{"formula": "Cs4Au2AsP", "sg": "Amm2", "case": "-2.4% uniaxial strain along [100]", "xc": "M06", "calculated electronic band gap [eV]": 2.06}
{"formula": "CdSb2O6", "sg": "P-31m", "xc": "PBE0@PBE", "calculated electronic band gap [eV]": 4.04, "experiment": "optical gap = 3.48 eV (at an unstated temperature, from a diffuse-reflectance Tauc plot, on a powder)"}
{"formula": "Sn3Si2", "sg": "R-3m", "xc": "r2SCAN meta-GGA", "calculated electronic band gap [eV]": 0.00}
{"formula": "hexagonal diamond elemental silicon", "sg": "P63/mmc", "case": "+1.5% shear strain between [0001] and [1-100]", "xc": "HISS", "calculated electronic band gap [eV]": 1.22, "experiment": "unstrained Si (4-layer polytype, P63/mmc): band gap = 1.2 eV (optical transmission)"}
{"formula": "KGdSSe", "sg": "R3m", "case": "on the lattice of KLaSSe", "xc": "LC-ωPBE", "calculated electronic band gap [eV]": 7.78}
{"formula": "zinc-blende indium monophosphide", "sg": "F-43m", "case": "+4.5% shear strain between [001] and [110]", "xc": "r2SCANh", "calculated electronic band gap [eV]": 1.40, "experiment": "unstrained InP (F-43m): band gap = 1.35 eV (300 K)"}
{"formula": "Tl2SnCl6", "sg": "Fm-3m", "xc": "mBJ", "calculated electronic band gap [eV]": 3.19}
{"formula": "dimolybdenum phosphide", "sg": "I4/mcm", "case": "on the lattice of Mo2B", "xc": "DFT (PBEsol)", "calculated electronic band gap [eV]": 0.00}
{"formula": "Ta4W5", "sg": "I4/mmm", "xc": "HSE06 hybrid DFT", "calculated electronic band gap [eV]": 0.00}
{"formula": "Cr2MoS2Se4", "sg": "P3m1", "xc": "HSEsol", "calculated electronic band gap [eV]": 1.08}
{"formula": "chalcopyrite copper aluminium ditelluride", "case": "+3% biaxial strain in the (001) plane, other dimensions held", "xc": "BLYP", "calculated electronic band gap [eV]": 0.99, "experiment": "unstrained CuAlTe2 (I-42d): band gap = 2.06 eV"}
{"formula": "BaCa5ZrO8", "sg": "Immm", "xc": "r2SCAN0", "calculated electronic band gap [eV]": 6.12}
{"formula": "C8H7ClO2Ru", "sg": "P-1", "xc": "HSE06+D3(BJ)", "calculated electronic band gap [eV]": 3.98}
{"formula": "In3AsSb2", "sg": "P-3m1", "case": "P-3m1 order with 17% unlike pairs", "xc": "MS-PBEl", "calculated electronic band gap [eV]": 0.00}
{"formula": "Rb2MoOCl5", "sg": "I4mm", "xc": "mBJ", "calculated electronic band gap [eV]": 1.99}
{"formula": "Ca3Sc2Cr2As2O5", "sg": "I4/mmm", "xc": "r2SCAN meta-GGA", "calculated electronic band gap [eV]": 0.00}
{"formula": "CuNbO3", "sg": "P21/c", "xc": "PBE0", "calculated electronic band gap [eV]": 2.58, "experiment": "CuNbO3 (phase not stated): band gap = 2.0 eV (approximate)"}
{"formula": "CdB2C8N8", "sg": "P-3m1", "xc": "r2SCAN+D3(BJ)", "calculated electronic band gap [eV]": 6.15}
{"formula": "Cd2Zn3STe4", "sg": "R3m", "case": "+6.75% shear strain between [1-100] and [11-20]", "xc": "WC", "calculated electronic band gap [eV]": 0.23}
{"formula": "mercury monoxide", "sg": "P3221", "xc": "HSE06 hybrid DFT", "calculated electronic band gap [eV]": 2.15, "experiment": "HgO (montroydite, Pnma): band gap = 1.9 eV"}
{"formula": "ReFe2Si3", "sg": "Cmmm", "case": "on the lattice of MnFe2Si3", "xc": "HSE06 hybrid DFT", "calculated electronic band gap [eV]": 0.00}
{"formula": "Ag3AlGa2S6", "sg": "P31m", "case": "P31m order with 67% unlike pairs", "xc": "HSEsol", "calculated electronic band gap [eV]": 1.97}
{"formula": "VSe5", "sg": "Cmcm", "case": "no spin", "xc": "HSE06+D3(BJ)", "calculated electronic band gap [eV]": 0.00}
{"formula": "PbCd2STe2", "sg": "Imm2", "case": "+1.5% biaxial strain in the (001) plane", "xc": "HSE06 hybrid DFT", "calculated electronic band gap [eV]": 1.62}
{"formula": "Ti3NO2", "sg": "P-3m1", "xc": "r2SCAN+rVV10", "calculated electronic band gap [eV]": 0.00}
{"formula": "Ti3Co2Cu2", "sg": "I4/mmm", "case": "at 12 GPa", "xc": "DFT (PBEsol)", "calculated electronic band gap [eV]": 0.00}
{"formula": "Cd4Mn6TeS3Se6", "sg": "Pm", "case": "spins ferromagnetic", "xc": "HSE06 hybrid DFT", "calculated electronic band gap [eV]": 1.20}
{"formula": "KRbSe2O8F2", "sg": "P1", "xc": "r2SCAN meta-GGA", "calculated electronic band gap [eV]": 3.54}
{"formula": "chalcopyrite silver gallium disulfide", "sg": "I-42d", "case": "+1.6% biaxial strain in the (110) plane, other dimensions held", "xc": "HSE06 hybrid DFT", "calculated electronic band gap [eV]": 2.18, "experiment": "unstrained AgGaS2 (I-42d): band gap = 2.56 eV"}
{"formula": "SrPbBi2", "sg": "P4/mmm", "case": "on the lattice of SrGaBi2", "xc": "WC", "calculated electronic band gap [eV]": 0.00}
{"formula": "Cu4AgAl5", "sg": "P4/mmm", "case": "-1.2% uniaxial strain along [110]", "xc": "HSE06 hybrid DFT", "calculated electronic band gap [eV]": 0.00}
{"formula": "Ga2Al3N5", "sg": "Imm2", "case": "+2.25% shear strain between [001] and [100]", "xc": "HSE06 hybrid DFT", "calculated electronic band gap [eV]": 4.41, "experiment": "Ga2Al3N5 (alloy, P63mc): band gap = 5.0 eV (film, 10 K, band-edge photoluminescence peak)"}